DFT results

1. PmBO₃ (Pnma): DFT-r2SCAN (remark: 4f moments left out) magnetic moment per atom 0.0 Bohr magnetons per atom
2. SrCa₃N₂F₂ (P4̄m2): DFT-HSE06 calculated min. direct gap 2.07 eV, bandgap calculated with spin–orbit coupling (SOC) 2.07 eV, crystallographic density Dx 3.42 g/cm3, decomposition energy (negative if stable) 31 meV per atom
3. Ir3PtSn4 (P63/mmc): DFT-r2SCAN magnetic moment per atom 0.0 Bohr magnetons per atom
4. (H3O)PbFe5(HSO4)6(SO4)6 (P1): r²SCAN+U+rVV10 (remark: the magnetic order is undecided) largest atomic magnetic moment 4.07 Bohr magnetons, μ_0M_s 0.06 T, energy change from FM to the most stable non-FM ordering -3.8 meV per magnetic atom
5. cesium thallium iodide (CsTlI₄) (P2₁/c): DFT-HSE06 calculated min. direct gap 1.98 eV
6. GdHO (P4/nmm): DFT-r2SCAN crystallographic density Dx 7.00 g/cm3, decomposition energy (negative if stable) 39 meV per atom, cohesive energy 5.44 eV atom⁻¹
7. Ti2Ru3Ga2 (I4/mmm), (001) surface: DFT-r2SCAN WF 3.6 eV
8. Ni₆Ge₂Si(101̄1) surface (P6̄2m), no spin: DFT-r2SCAN WF 4.6 eV
9. Zr3Ir (P42/nbc): a learned potential, on a structure that the potential relaxed and DFT didn't mean atomic volume of the structure optimised with a machine-learned potential and not with DFT 20.37 Å3/atom, MLIP formation energy (MLIP-relaxed structure, no DFT relaxation) -0.531 eV atom⁻¹, ML-potential decomposition energy (negative if stable, structure relaxed by the potential and not by DFT) -9 meV per atom [lab value: Zr3Ir (I-42m): volume = 20.59 Å³/atom (diffraction)]
10. potassium sulfide (KS₄) (C2): r²SCAN+rVV10 ΔEf -0.5 eV atom⁻¹
11. CuScHf2N4 (Cmmm): DFT-r2SCAN magnetic moment per atom 0.0 Bohr magnetons per atom
12. yttrium germanide (YGe₃) (R3̄m): DFT-r2SCAN ΔEf -0.3 eV atom⁻¹
13. PaV2Si2C (I4/mmm), (114) surface: DFT-r2SCAN γ_surf 1.3 J m-2
14. RaSi₂S₅ (I4̄2d): DFT-r2SCAN shear modulus G 15 GPa, E-modulus 38 GPa
15. La47Ni15CuC (Cm): DFT-r2SCAN mean atomic volume 30 Å3/atom
16. Pd6Ge2Te (P-62c): r²SCAN+rVV10 magnetic moment per atom 0.0 Bohr magnetons per atom